First-principles data

## tetragonal CaCo2Sn2 [No. 139]
PBEsol results
atomic volume: 19 Å3/atom

## monoclinic Na3Mn2SbO6 [No. 12]
SevenNet-0 (machine-learned potential) results
atomic volume: 12 Å3/atom
measured: volume = 11.72 Å³/atom (298 K, diffraction)

## tetragonal Al3N2As [No. 119]
TM results
atomic volume: 14 Å3/atom

## CS2 [P42/mnm], at 2 GPa
r2SCAN+D3(BJ) results
atomic volume: 22 Å3/atom

## rhombohedral Cu6Sn [No. 166], +0.75% biaxial strain in the (10-10) plane
PBEsol results
atomic volume: 13 Å3/atom

## trigonal HfTa2S2Se4 [No. 156], +3% biaxial strain in the (0001) plane
r2SCAN+D3(BJ) results
atomic volume: 24 Å3/atom

## orthorhombic I3F [No. 36]
rev-vdW-DF2 results
atomic volume: 35 Å3/atom

## monoclinic CoPd2RuGe8 [No. 5]
PBEsol results
atomic volume: 16 Å3/atom

## hexagonal UReB3 [No. 194], +1.2% biaxial strain in the (0001) plane
r2SCAN results
atomic volume: 12 Å3/atom
measured: unstrained UReB3 (P63/mmc): volume = 11.40 Å³/atom (diffraction)

## monoclinic InSn2Sb3 [No. 8]
PBEsol results
atomic volume: 34 Å3/atom

## rhombohedral SrGe2Sb2 [No. 166]
MACE-MPA-0 (machine-learned potential) results
atomic volume: 29 Å3/atom

## monoclinic ordered Sn0.5Si1.5GeC [No. 8], at 1.5 GPa
r2SCAN results
atomic volume: 16 Å3/atom

## trigonal ZrMoSiC3 [No. 156]
PET-OMat-S (machine-learned potential) results
atomic volume: 13 Å3/atom

## tetragonal GdCoPb5 [No. 123], +1% biaxial strain in the (001) plane
r2SCAN results
atomic volume: 27 Å3/atom

## orthorhombic TiV2NbO8 [No. 21]
PBEsol results
atomic volume: 11 Å3/atom

## trigonal PdNi2 [No. 164], +1.5% biaxial strain in the (0001) plane
PET-OMat-S (machine-learned potential) results
atomic volume: 13 Å3/atom

## orthorhombic ordered Sc0.25Ga0.5Al0.25N [No. 25]
r2SCAN results
atomic volume: 12 Å3/atom

## orthorhombic SiCN2 [No. 31]
rev-vdW-DF2 results
atomic volume: 9 Å3/atom

## selenospinel CuRh2Se4
PBEsol results
atomic volume: 19 Å3/atom

## cubic La6LuGaO [No. 216]
PBEsol results
atomic volume: 28 Å3/atom

## HfZrNi2Si4 [P4mm], at 4 GPa
MACE-MPA-0 (machine-learned potential) results
atomic volume: 15 Å3/atom

## tetragonal Sc5IrGa2 [No. 139]
MACE-MPA-0 (machine-learned potential) results
atomic volume: 19 Å3/atom

## tetragonal Ti4RuZn [No. 123]
optPBE-vdW results
atomic volume: 16 Å3/atom

## tetragonal K2CaH4 [No. 139]
HSE06 results
atomic volume: 20 Å3/atom